Computed values

1. trigonal TiWAl10 (P312), (0001)-plane biaxial strain: +1%: MACE-MPA-0 (machine-learned potential) volume 15.6 Å³ per atom
2. cubic HfNiAgAl (F-43m): HSE06 volume 15.7 Å³ per atom
3. Heusler MnFe2Si, (001)-plane biaxial strain: -2%: CHGNet 0.3.0 (machine-learned potential) volume 10.9 Å³ per atom [observed: unstrained MnFe2Si (Fm-3m): volume 10.92 Å³/atom (diffraction)]
4. Cr3Mg4Al4 (Cm): PET-OMat-S (machine-learned potential) volume 17.2 Å³ per atom
5. orthorhombic LaZr2Sn (Cmcm): r2SCAN volume 28.1 Å³ per atom
6. Cd2HgS2Te (Cm), at 2 GPa: PET-OMat-S (machine-learned potential) volume 28.3 Å³ per atom
7. rhombohedral Ag2SnCl6 (R-3), (0001)-plane biaxial strain: -1%: rev-vdW-DF2 volume 23.9 Å³ per atom
8. monoclinic C6H8As2O4 (P2_1/c): r²SCAN+D4 volume 10.9 Å³ per atom